Formula & Space group & System & Functional & Remark & Result & lab value \\
\hline
SnSiO$_4$ & Cmmm, orthorhombic & -1.5% equibiaxial strain in (100) & PBEsol & - & lattice parameter a 6.321 Å; unit cell dimension b 6.340 Å; cell length c 2.913 Å; volumetric mass density 5.997 g/cm³; average nearest-neighbor distance 1.833 Å; smallest first-neighbour distance of oxygen 1.767 Å & - \\
FeZnTe$_2$ & R3m, rhombohedral & - & MACE-MPA-0 (machine-learned potential) & not the ground state & volume 28.7 Å³ per atom & - \\
B1 sodium iodide & - & uniaxially strained by -4.5% along [111] & PBE & - & theoretical minimum direct band gap 3.449 eV & unstrained NaI (Fm-3m): band gap 5.9 eV (at an uncertain temperature) \\
ceria (CeO$_2$) & Fm$\bar{3}$m, cubic & +1.5% equibiaxial strain in (111) & PBEsol & without LO-TO splitting & top zone-centre optical mode 427 cm⁻¹ & unstrained CeO2 (cubic fluorite, Fm-3m): highest zone-centre phonon 462 cm⁻¹ (powder, Raman spectroscopy) \\
GaNbC$_2$ & P6$_3$mc, hexagonal & - & PBEsol & - & frequency of the lowest Γ-point optical mode (negative values denote imaginary frequencies) 81.26 cm⁻¹ & - \\
TaNbAsP & Imm2 & +1.5% biaxial strain in the (001) plane & PBE & - & volume 17.1 Å³ per atom & - \\
GaAlP$_2$ & R3m, rhombohedral & R3m ordering, 25% unlike pairs & PBE & - & volume 20.9 Å³ per atom & - \\
Bi$_2$FeAlO$_6$ & C2/m, monoclinic & - & LAK & doubtful & magnetic moment 0.26 μB/atom & - \\
MnCoSn$_4$ & I422, tetragonal & +0.75% equibiaxial strain in (110) & MACE-MPA-0 (machine-learned potential) & - & volume 19.7 Å³ per atom & - \\
delafossite copper indium oxide & R$\bar{3}$m, rhombohedral & +0.8% equibiaxial strain in (11$\bar{2}$0) & PBEsol & - & frequency of the lowest Γ-point optical mode (negative values denote imaginary frequencies) 124.7 cm⁻¹ & - \\
Si3GeO8 & P2 & - & PBEsol & - & theoretical band gap 4.28 eV & - \\
Ni3InBi & P-6m2 & - & AM05 & - & density of states N(E) averaged over approximately E$_F$ ± 0.2 eV 0.675 states/eV per atom & - \\
ZrSSe & - & free-standing 2D crystal & revPBE & - & IP 5.84 eV & - \\
ZrMoPt4Si6 & Pm & -1.5% uniaxial strain along [001] & PET-OMat-S (machine-learned potential) & - & volume 15.6 Å³ per atom & - \\
Li$_2$NiTiS$_4$ & P2/m, monoclinic & - & PBE & - & magnetic moment 0.07 μB/atom & - \\
Ga$_2$AlN$_3$ & P6$_3$mc, hexagonal & - & PBE+D3(BJ) & - & theoretical minimum direct band gap 2.417 eV & Ga2AlN3 (alloy, P63mc): band gap 4.09 eV (film, photoluminescence peak) \\